Calculated properties

| Compound | Space group | Case | Functional | Remark | VBM depth below vacuum [eV] | experimental value |
|---|---|---|---|---|---|---|
| 4H-PbI2 | P63mc | sheet, 2 layers | r2SCAN+D3(BJ) | - | 6.59 | - |
| TeO2 | P43212 | (001) surface, 9.3 Å film | HSE06 | - | 6.10 | - |
| YbH2 | Pnma | (110) surface, 4.4 Å film | PBEsol | 4f levels left out | 4.37 | - |
| scheelite strontium tungsten oxide(001) surface | I4_1/a | 8.9 Å thick layer | LDA | - | 7.26 | - |
| SnS2 | Fd-3m | (001) surface, 5.2 Å film | PBEsol | - | 5.91 | SnS2 (2H polytype, hexagonal layered, P-3m1): ionisation energy 6.44 eV (single crystal, (001) face, 300 K, XPS valence band and secondary electron cut-off) |
| 2H-tungsten(IV) telluride | - | two-dimensional crystal, 2 monolayers | r2SCAN+rVV10 | - | 4.86 | - |
| hexagonal Ge3Si(10-10) surface | P6_3mc | 7.0 Å slab, dangling bonds saturated with H | PBE | - | 4.60 | - |
| vanadium cobalt chromium chloride VCoCr2Cl12 | - | two-dimensional crystal | PBEsol | - | 5.77 | - |